First-principles data

YPt2NiB [P4/mmm] / HISS / computed band-gap energy 0.0 eV
Mg2Cd4TeSSe4 [C2/m, #12], -0.75% isotropic strain within the (001) plane / r2SCAN meta-GGA / lattice parameter a 6.890 Å / b-axis length 11.93 Å / c 6.948 Å / ρ_calc 5.997 g cm⁻³ / mean nearest-neighbour distance 2.742 Å / smallest first-neighbour distance of selenium 2.738 Å
AgNCO [P2_1/m, #11] / rev-vdW-DF2 / V/N 15 Å³ per atom [experiment: volume 14.89 Å³/atom (diffraction)]
KAgCdS2 [P2/c, #13] / DD-RSH-CAM / computed minimum vertical band gap 4.127 eV [experiment: KAgCdS2 (alloy, P-3m1): band gap 1.92 eV (diffuse reflectance)]
InGa3PAs3 [Amm2, #38] / r2SCAN meta-GGA / V/N 24 Å³ per atom
TiBiSe2 [P-6m2] / PET-OMat-S (machine-learned potential) / elastic stiffness coefficient c44 13.01 GPa / Hill-averaged Poisson ratio 0.329 / longitudinal sound velocity v_l (polycrystalline) 3.617 km/s / shear sound speed (polycrystalline) 1.825 km/s / Debye temperature from elastic constants 209.3 K
VRu2Zn [P4/mmm, #123] / r2SCAN meta-GGA / V/N 13 Å³ per atom
copper gallium oxide (CuGaO2) [I-42d, #122] / TASK / electronic density of states near the Fermi level (within about 0.2 eV) 0.475 states/eV per atom
Ba2BiTaO6 [C2/m] / HSEsol / computed band-gap energy 3.5 eV [experiment: Ba2BiTaO6 (R-3): band gap 3.2 eV (film, 40 nm, optical absorption)]
Nb3Sb [Pm-3n, #223], -1.2% isotropic strain within the (110) plane / GGA-PBEsol / EPC constant λ 0.296 / 300 K electron mean free path 6.259 nm [experiment: unstrained Nb3Sb (A15, Pm-3n): electron–phonon coupling constant 0.3]
CuGa3P2Se2 [P-4m2] / HSE06 hybrid DFT / computed band-gap energy 1.6 eV
Zn3GaAlO6 [R3m, #160] / HSE06 hybrid DFT / conduction-band effective mass 0.29 mₑ
Ca2PdAu [Fm-3m, #225], +1% isotropic strain within the (110) plane / HSE06 hybrid DFT (remark: without LO-TO splitting) / highest-frequency Γ mode without LO–TO splitting 209 cm^-1
CsTlSe [C2/m] / r2SCAN meta-GGA / computed minimum vertical band gap 1.893 eV
CdIn4P4Se [R3m, #160] / r²SCAN+D3(BJ) / conduction-band effective mass 0.08 mₑ
GaB3N4 [P-43m, #215] / PBEsol+D4 / hole eff. mass (directional harmonic avg.) 0.685 mₑ / isotropic shear modulus μ (Hill approximation) 242.3 GPa / aggregate Young's modulus Y (VRH) 581.0 GPa / highest Γ-point phonon frequency of the simulation cell 1025 cm^-1 / ΔE_mix vs. F-43m GaN and F-43m BN 331.9 meV per atom / Hill-averaged Poisson ratio 0.199
Al2B3As3Sb2 [Imm2, #44], external pressure of 16 GPa / r2SCAN meta-GGA (remark: without LO-TO splitting) / highest-frequency Γ mode without LO–TO splitting 692 cm^-1
Zr3Ag2PdAl3 [P-62m, #189] / r2SCAN meta-GGA / V/N 18 Å³ per atom
MgHg3RhNi [C2/m], at 8 GPa / r²SCAN+rVV10 / V/N 18 Å³ per atom
Ca2Cu2AsSb [P-6m2, #187], +2.4% biaxial (10-10) strain at constant perpendicular cell length / GGA-PBEsol (remark: without LO-TO splitting) / highest-frequency Γ mode without LO–TO splitting 227 cm^-1
cesium tetrafluoroaluminate (CsAlF4) [P4/mmm, #123] / BEEF-vdW / computed minimum vertical band gap 7.599 eV
MgY2GeO6 [R-3, #148] / GGA-PBEsol / conduction-band effective mass 0.52 mₑ
In3GaS4Te2 [P1, #1] / r2SCAN meta-GGA / V/N 30 Å³ per atom
Cu2InAlSe4 [I-4, #82], +1.5% isotropic strain within the (001) plane / GGA-PBEsol / lowest optical phonon frequency at Γ (imaginary shown as negative) 57.81 cm^-1
GaAl2N3 [Immm, #71] / r2SCAN meta-GGA (remark: without LO-TO splitting) / highest-frequency Γ mode without LO–TO splitting 674 cm^-1
MgLaCuP2 [P3m1] / r2SCAN meta-GGA / conduction-band effective mass 0.53 mₑ
TaAgGe2 [P4/nmm, #129] / WC / electronic density of states near the Fermi level (within about 0.2 eV) 0.328 states/eV per atom
GaPS2Se2 [C2, #5] / r2SCAN meta-GGA (remark: without LO-TO splitting) / highest-frequency Γ mode without LO–TO splitting 531 cm^-1
cobalt pyroarsenate (Co2As2O7) [C2/m, #12], external pressure of 15 GPa / GGA-PBEsol / V/N 11 Å³ per atom [experiment: Co2As2O7 (P-1) at ambient pressure: volume 11.81 Å³/atom (295 K, diffraction)]
Sc2InYN4 [P4mm, #99] / PET-OMAD-S+D3(BJ) (machine-learned potential) / compression modulus 192 GPa
gallium (Ga) [Cmcm, #63] / GGA-PBEsol / V/N 18 Å³ per atom [experiment: volume 18.68 Å³/atom (257 K, diffraction)]
2Ha-tantalum diselenide, uniaxial ε_[1-100] = +1.6%, ε_⊥ = 0 / rVV10 / lowest optical phonon frequency at Γ (imaginary shown as negative) 15.05 cm^-1